Calculated properties

PBE run on Sn5SbAs6 in Cm finished: volume = 26.3 Å³ per atom
GFN1-xTB (tight binding) run on In2AsP in P-4m2, -2% [001] uniaxial strain finished: lowest optical phonon at the zone centre (negative if imaginary) = 31.33 cm⁻¹
MACE-MPA-0 (machine-learned potential) run on CoFe in Cmmm finished: bulk modulus = 205 GPa [measured: CoFe (Pm-3m): bulk modulus 188 GPa (300 K)]
optB86b-vdW run on SiGe in P6_3/mmc finished: energy of formation = 0.38 eV per atom
PBE run on PtNi3SiGe3 in Pm finished: lattice constant a = 5.475 Å, lattice constant b = 3.504 Å, lattice constant c = 5.908 Å, density = 9.041 g/cm³, mean distance to the nearest neighbour = 2.372 Å, β of the conventional cell = 90.31 °
MACE-MPA-0 (machine-learned potential) run on Ag2CuSn in Pmm2, +2% biaxial (001) strain at constant perpendicular cell length finished: energy relative to the unstrained cell = 6.664 meV/atom, mean in-plane stress, positive in tension = 2.791 GPa
HSE06+D4 run on delafossite AgInO2 in R-3m, -3.6% biaxial strain in the (10-10) plane finished: computed band gap = 1.77 eV [measured: unstrained AgInO2 (R-3m): band gap 2.0 eV]
rigid-ion Morse (force field) run on BaCaTi2O6 in I4mm (remark: doubtful: it relaxed to a cell whose proportions differ from the given one's by over 8%) finished: shear modulus (Hill average) = 95.35 GPa, Young's modulus (Hill average) = 240.6 GPa, Poisson's ratio (Hill average) = 0.262, longitudinal speed of sound in a polycrystal = 7.656 km/s, transverse speed of sound in a polycrystal = 4.349 km/s, elastic Debye temperature = 626.0 K